Simulation summary

Within r2SCAN meta-GGA, rhombohedral MgHf3N4 (#166) is found to have a volume of 11.4 Å³/atom.
Within HSE06 hybrid DFT, tetragonal MgGa2SiAs4 (#121) is found to have a volume of 23.2 Å³/atom.
trigonal Sc3N2S (#164) was studied in r2SCAN meta-GGA, where its volume equals 13.3 Å³/atom.
Within r2SCAN meta-GGA, DyTiSbO6 (P312) is found to have a volume of 12.5 Å³/atom.
BaHg (Pm-3m) was studied in r2SCAN meta-GGA, where its volume equals 36.1 Å³/atom.
Within r2SCAN meta-GGA, tetragonal Y2Ir2In (#127) is found to have a volume of 21.5 Å³/atom.
Within r2SCAN meta-GGA, orthorhombic Th2CI3 (#72) is found to have a volume of 32.5 Å³/atom.
Within r2SCAN meta-GGA, tetragonal V6AlGe (#123) is found to have a volume of 13.9 Å³/atom.
Within r2SCAN meta-GGA, orthorhombic Pa2Pd2Sn (#65) is found to have a volume of 21.8 Å³/atom.
Within HSE06 hybrid DFT, orthorhombic sodium germanate (Na2GeO3) (#19) is found to have a volume of 14.3 Å³/atom. When Na2GeO3 (Cmc21) is measured, the volume is 13.83 Å³/atom (diffraction).
Within r2SCAN meta-GGA, CsNdCdTe3 (Cmcm) is found to have a volume of 39.9 Å³/atom. In experiments on it, the volume is 38.20 Å³/atom (293 K, diffraction).
Within r2SCAN meta-GGA, tetragonal Zr2ZnSb3 (#115) is found to have a volume of 22.6 Å³/atom.